DFT results

Q: What does QSGW with the vertex give for CuGeAsS (space group R3m)?
A: The Eg (QSGW with vertex corrections) is 0.47 eV and the minimum vertical gap Eg,dir at the vertex-corrected QSGW level is 0.47 eV.

Task: estimate the QSGW with the vertex result for BiScO4 (space group I41md).
Answer: Eg (QSGW with vertex corrections) 2.32 eV and minimum vertical gap Eg,dir at the vertex-corrected QSGW level 2.32 eV

Q: What does QSGW with the vertex give for ZrSiO4 (space group I41/amd)?
A: The Eg (QSGW with vertex corrections) is 8.16 eV and the minimum vertical gap Eg,dir at the vertex-corrected QSGW level is 8.47 eV.
In the lab, ZrSiO4 (I41/amd) shows a band gap of 7.1 eV (estimate from synchrotron-excited luminescence spectra).

Q: What does QSGW with the vertex give for La2(CN2)3 (space group C2/m)?
A: The Eg (QSGW with vertex corrections) is 5.04 eV and the minimum vertical gap Eg,dir at the vertex-corrected QSGW level is 5.06 eV.

Q: What does QSGW with the vertex give for monoclinic InVO4 (space group C2/m)?
A: The Eg (QSGW with vertex corrections) is 6.04 eV and the minimum vertical gap Eg,dir at the vertex-corrected QSGW level is 6.11 eV.